DFT results

Calculations on HfSSe (space group C2/m) with PET-OMAD-S+D3(BJ) (machine-learned potential) yield a V/N of 21.5 A^3/atom. With PBEsol, we obtain for Li8PbO6 (space group R-3) a V/N of 9.2 A^3/atom. In experiments on Li8PbO6 (R-3), the volume is 9.24 Å³/atom (diffraction). With PBE, we obtain for CuKCl₂ (space group P4/mmm) a V/N of 24.3 A^3/atom. Calculations on ordered Na₀.₅Li₀.₅BO₂ (space group C2) with PBE yield a V/N of 8.1 A^3/atom. With PET-OMat-S (machine-learned potential), we obtain for MnCdS₂ (space group Cm) a V/N of 24.1 A^3/atom. Calculations on Y4AsO4Cl (space group P2/m) (+1% uniaxial strain along [010]) with r2SCAN yield a V/N of 17.3 A^3/atom. Calculations on IrO2 (space group P42/mnm) (-2% biaxial strain in the (110) plane) with PBEsol yield a V/N of 10.3 A^3/atom. As measured, unstrained IrO2 (P42/mnm) has a volume of 10.68 Å³/atom (diffraction). Calculations on Pt₂Ge (space group P6₃/mmc) with PBEsol yield a V/N of 15.2 A^3/atom. With MACE-MPA-0 (machine-learned potential), we obtain for orthorhombic LaInO3 (space group Pnma) (+1.5% uniaxial strain along [010]) a V/N of 14.5 A^3/atom. As measured, unstrained LaInO3 (Pnma) has a volume of 13.97 Å³/atom (295 K, diffraction). Calculations on Al₂BiLaO₆ (space group P4₂/mcm) (at 4 GPa) with PBEsol yield a V/N of 10.5 A^3/atom. Calculations on SrZn2N2 (space group P2/m) (-0.8% uniaxial strain along [100]) with r2SCAN yield a V/N of 14.8 A^3/atom. With PBE+D3(BJ), we obtain for AlLa₃ (space group Pm3̄m) a V/N of 29.3 A^3/atom.